DFT results

compound  symmetry  system  method  remark  result  experiment
Li2RhScO4  #164  -  MACE-MPA-0 (machine-learned potential)  -  mean atomic volume 12.6 Å³ per atom  -
rock-salt lithium chloride  -  -  GGA-PBEsol  -  low-frequency dielectric constant 11.4  static permittivity 11.3 (rock-salt)
Pb2CdI6  P3m1  -  DFT-LDA  -  mean atomic volume 37.3 Å³ per atom  -
SnWO5  Cc  -2% uniaxial strain along [010]  AM05  -  theoretical band gap 1.51 eV  -
Sc3In2N5  #12  -  GGA-PBEsol  -  mean atomic volume 11.8 Å³ per atom  -
Fe2SSe  P4/nmm  -3% biaxial strain in the (001) plane  rev-vdW-DF2  doubtful  DOS within ~0.2 eV of EF 0.704 states/eV per atom; strain energy 19.68 meV/atom; average in-plane stress (tensile positive) -6.152 GPa  -
GaHfTaO6  #102  at 7.5 gigapascals  GGA-PBE  -  theoretical lowest direct band-gap energy E_dir 2.539 eV  -
silica  #180  -  PBE+D3  -  mean atomic volume 14.1 Å³ per atom  volume 13.23 Å³/atom (diffraction)
MnFe2Co4Ni5  #47  at 8 gigapascals  r2SCAN+rVV10  -  magnetic moment per atom 1.59 Bohr magnetons per atom  -
B4PN3  #215  -  GGA-PBE  -  theoretical band gap 1.71 eV  -
MnAuCoNi5  Pmmm  -  SevenNet-0 (machine-learned potential)  -  formation energy from the elements 0.06 eV/atom  -
reidite (SiZrO4)  I41/a  at 3 GPa  GGA-PBEsol  -  mean atomic volume 9.7 Å³ per atom  SiZrO4 (I41/a) at ambient pressure: volume 10.09 Å³/atom (diffraction)
TaSiC2  #160  at the lattice parameters of TiSiC2  r²SCAN  -  elastic stiffness constant C13 151.5 GPa; elastic stiffness constant C33 457.4 GPa; elastic stiffness constant C44 63.76 GPa; Poisson's ratio (Voigt–Reuss–Hill average) 0.316; polycrystalline longitudinal elastic wave velocity vl 6.904 km/s; transverse sound velocity vt of the polycrystalline aggregate 3.584 km/s  -
K3ZnH5  #140  (100)-plane biaxial strain: -0.75%  PET-OMat-S (machine-learned potential)  -  mean atomic volume 17.6 Å³ per atom  unstrained K3ZnH5 (I4/mcm): volume 17.83 Å³/atom (diffraction)
zinc-blende mercury selenide  -  at 0.5 gigapascals  Stillinger-Weber (force field)  -  mean atomic volume 27.9 Å³ per atom  HgSe (F-43m) at ambient pressure: volume 28.07 Å³/atom (diffraction)
GaBNP  #187  -  GGA-PBEsol  doubtful: it includes the strain energy of another functional's geometry  formation energy from the elements -0.12 eV/atom  -
Mg5Co9P7  #174  -2% [0001] uniaxial strain  PET-OMat-S (machine-learned potential)  -  mean atomic volume 12.5 Å³ per atom  -
CoNiO4  -  sheet  GGA-PBEsol  -  DOS within ~0.2 eV of EF 0.431 states/eV per atom; spin polarisation near the Fermi level -93.01 %; highest spin moment of any atom 0.720 μ_B  -
Hg4S2SeTe  #1  Cm ordered phase, 54% dissimilar pairs  GGA-PBEsol  -  mean atomic volume 28.5 Å³ per atom  -
TiPt3S6Se2  P3m1  +2.4% biaxial strain in the (0001) plane, other dimensions held  PBE+D3(BJ)  doubtful  DOS within ~0.4 eV of EF 0.237 states/eV per atom  -
W3MoSe6Te2  #6  (001)-plane biaxial strain: -2.4%  PBE+D3(BJ)  doubtful  effective mass of electrons 0.40 m_0  -
tungsten disulfide  #205  at 1 gigapascals  GGA-PBEsol  -  DOS within ~0.4 eV of EF 1.016 states/eV per atom  -
strontium nitride iodide  #166  -  GGA-PBE  -  formation energy from the elements -1.14 eV/atom  -
WTi2SnS8  #12  -  GGA-PBE  -  B0 37 GPa  -
cobalt diantimonide  #58  (010)-plane biaxial strain: -1%  GGA-PBEsol  -  a-axis lattice constant 5.490 Å; unit-cell parameter b 6.356 Å; c 3.313 Å; ρ 8.689 g/cm³; mean nearest-neighbour distance 2.509 Å; shortest center-to-vertex distance in the Co coordination polyhedron 2.509 Å  unstrained CoSb2 (arsenopyrite, P21/c): density 8.37 g/cm³ (298 K)
HfNb4N5  #87  strained +1.5% in shear between [001] and [100]  GGA-PBE  -  mean nearest-neighbour distance 2.184 Å; shortest center-to-vertex distance in the N coordination polyhedron 2.183 Å; longest N–X distance (X = first-shell neighbor) 2.354 Å  -
scrutinyite-type tin dioxide  -  (010)-plane biaxial strain: +2%  GGA-PBEsol  -  a-axis lattice constant 4.843 Å; unit-cell parameter b 5.652 Å; c 5.359 Å; ρ 6.824 g/cm³; mean nearest-neighbour distance 2.056 Å; shortest center-to-vertex distance in the O coordination polyhedron 2.056 Å  SnO2 (Pbcn): a = 4.714, b = 5.727, c = 5.214 Å (powder, X-ray diffraction, on the paper's own axes); unstrained SnO2 (tetragonal, P42/mnm): density 6950 kg/m³ (293 K)
TiNbC2  #123  at 4.5 gigapascals  revPBE  -  mean atomic volume 10.7 Å³ per atom  -
Fe3Co2Pd  Cmmm  -  PET-OMat-S (machine-learned potential)  -  isotropic shear modulus μ (Hill approximation) 49.81 GPa; Young's modulus (Voigt–Reuss–Hill average) 135.7 GPa  -
Li2TaNbO6  #5  -  r²SCAN  doubtful  directional harmonic mean hole mass ⟨1/mh*⟩⁻¹ 1.520 m_0  -
nickel(II) sulfide  #225  (001)-plane biaxial strain: +0.5%  WC  doubtful: it includes the strain energy of another functional's geometry  strain energy 0.162 meV/atom  -
BaHg2PAs  #99  -  r²SCAN  -  ρ 7.030 g/cm³; mean nearest-neighbour distance 2.803 Å; a-axis lattice constant 4.549 Å; c 7.355 Å; mean bond length between the Hg site and its 4 nearest neighbours 2.802 Å  -